crystal  symmetry  method  remark  formation energy [eV atom⁻¹]  measured
monoclinic Cd3S2Te  #15  PET-OMAD-S+D3(BJ) (machine-learned potential)  -  -0.47  -
Ba3In2Bi3Sb  Cm  DFT (r2SCAN)  -  -0.84  -
tetragonal RhMnTiHf  #99  DFT (PBEsol)  -  -0.59  -
rhombohedral V2PbSrBaO8  #160  hybrid DFT (HSE06)  -  -2.64  -
AuRhGeSe4  Imma  hybrid DFT (HSE06)  -  -0.39  -
monoclinic Sn2TaS4Se2  #8  r2SCAN+D3(BJ)  doubtful: it includes the strain energy of another functional's geometry  -0.66  -
TaVB3  Cmcm  OFR2  doubtful: it includes the strain energy of another functional's geometry  -0.76  -
trigonal Al4CuAg2Ir  #156  r2SCAN-L  doubtful: it includes the strain energy of another functional's geometry  -0.26  -
monoclinic ordered Ag2Te0.5Se0.5S2  #8  DFT (PBEsol)  -  -0.03  -
hexagonal PtNi3  #194  DFT (LDA)  doubtful: it includes the strain energy of another functional's geometry  -0.01  -
PdIn  C2/m  DFT (r2SCAN)  -  -0.57  PdIn (Pm-3m): formation enthalpy = -122.8 kJ/mol (powder, 320 K, liquid-tin solution calorimetry)
orthorhombic GaPdSc  #62  MACE-MPA-0 (machine-learned potential)  -  -0.85  -
Fe2CoPt7Ni4  P4mm  DFT (r2SCAN)  -  -0.19  -
monoclinic ordered HgGeP1.5As0.5  #5  hybrid DFT (HSE06)  -  -0.02  -
Ba2HgO2Br2  C2/m  mBEEF  doubtful: it includes the strain energy of another functional's geometry  -2.26  -
ZrVO4F  C2/m  hybrid DFT (HSE06)  -  -3.10  -